Calculated properties

crystal, space group, case, experimental value, theory, remark, result
Hf3Zr2N5, C2/m, "neutral N interstitial, 30-atom cell", -, PBE, -, electronic density of states near the Fermi level (within about 0.4 eV) 0.256 states/eV per atom
chalcopyrite MgSnP₂, -, -, -, revTPSS, -, calculated Eg 1.4 eV
Sn2ZrTiO6, P4mm, -, -, LDA, -, conduction-band effective mass 0.33 m_0
zinc-blende cadmium(II) selenide, -, -, CdSe (P63mc): bulk modulus 53 GPa, r²SCAN+D3(BJ), -, bulk modulus 55 GPa
Au2 Ni3, R3̄m, -, -, SevenNet-0 (machine-learned potential), -, mean atomic volume 14 Å³ per atom
zinc-blende boron monophosphide, -, -, band gap 2.0 eV (zinc blende), HSE06, -, calculated Eg 2.0 eV
Sc2Ge2SeS4, P3m1, -, -, LDA (VWN), doubtful: it includes the strain energy of another functional's geometry, ΔE_mix vs. P3̄m1 Sc₂Ge₂Se₅ and P3̄m1 Sc₂Ge₂S₅ 14.01 meV atom⁻¹
Zr2SnPtS8, C2/m, "sheet, 2 layers", -, PBE+D3(BJ), -, orientationally averaged effective hole mass (harmonic average) 0.501 m_0
24R-carborundum, -, "B_Si (site 4 of 8), 4.17% B-doped", "undoped SiC (24-layer polytype, R3m): band gap 2.73 eV (the lowest indirect exciton gap, at an unstated temperature)", GFN1-xTB (tight binding), -, calculated largest eigenvalue gap in the neighborhood of the Fermi level 1.937 eV; calculated E_LUMO − E_HOMO 0.000 eV
Ge1 Sb2 Se2 Te2, R3m, "2D sheet, 1 ML", -, WC, -, calculated lowest direct bandgap 0.830 eV
Ba1 O6 Sr1 Zr2, Imm2, -, -, LDA, -, calculated largest eigenvalue gap in the neighborhood of the Fermi level 3.464 eV; calculated E_LUMO − E_HOMO 3.464 eV
red zinc diphosphide, -, "(001) slab, 9.2-Å-thick slab", -, PW91, -, ionisation energy 5.1 eV
Au1 Mn1 Zn2, P4/mmm, -, -, PBEsol, -, vL (polycrystal) 4.197 km s⁻¹; transverse wave speed cT in a polycrystalline solid 2.019 km s⁻¹; Debye temperature (elastic) 279.5 K
ordered Sn₀.₁₂₅Si₀.₃₇₅Ge₀.₅, P4̄3m, -, -, revPBE, doubtful: it includes the strain energy of another functional's geometry, ΔE_mix vs. F4̄3m SiGe and F4̄3m SnGe 40.22 meV atom⁻¹
B2 FeRh, Pm-3m, "(110) surface, 8.4 Å film", -, PW91, -, electronic density of states near the Fermi level (within about 0.2 eV) 0.867 states/eV per atom; spin polarisation near the Fermi level -56.92 %; highest spin magnetic moment among all atomic sites 3.219 μB
C5 Hf1 Si4, I4̄, "(100) slab, 14.1-Å-thick slab", -, PBEsol, -, ionisation energy 5.1 eV